With DFT-PBEsol, we obtain for Ni3Co2Si10 [Immm] (-2% biaxial strain in the (001) plane) a cell volume per atom of 12.4 A^3/atom. Calculations on Sn2SiGe3 [P3m1] (-1% biaxial strain in the (0001) plane) with DFT-PBEsol yield a cell volume per atom of 25.7 A^3/atom. With DFT (LDA), we obtain for YLa [P-6m2] (at 2 GPa) a cell volume per atom of 29.9 A^3/atom. Calculations on Sn3TiSe8 [C2/m] (+2% biaxial strain in the (100) plane) with r²SCAN+D3(BJ) yield a cell volume per atom of 25.7 A^3/atom. In the lab, unstrained SiSe2 (Ibam) shows a volume of 28.28 Å³/atom (diffraction). With PBE+D3(BJ), we obtain for SiSe2 (silicon diselenide) [Ibam] (-1.2% uniaxial strain along [001]) a cell volume per atom of 26.6 A^3/atom. Calculations on ordered Sn0.5Ge0.5 [P3m1] with WC yield a cell volume per atom of 28.6 A^3/atom. With DFT-PBE, we obtain for ordered PbHf0.5Ti0.5O3 [I4/m] (+0.8% biaxial strain in the (001) plane) a cell volume per atom of 13.5 A^3/atom. Calculations on Zn3Sc [P6_3/mmc] with DFT-PBE yield a cell volume per atom of 16.6 A^3/atom. With AM05, we obtain for ordered Ge0.25Si0.75O2 [C2] (-1.2% uniaxial strain along [010]) a cell volume per atom of 13.5 A^3/atom. With PET-OMAD-S (machine-learned potential), we obtain for ordered Ga0.5Al0.5N [R-3m] a cell volume per atom of 8.9 A^3/atom. With DFT-PBEsol, we obtain for IrPt3Si4 [Cm] (-1% uniaxial strain along [001]) a cell volume per atom of 14.6 A^3/atom. With DFT-PBE, we obtain for Ni3Co3FePt [P4mm] (-1% biaxial strain in the (001) plane) a cell volume per atom of 11.6 A^3/atom.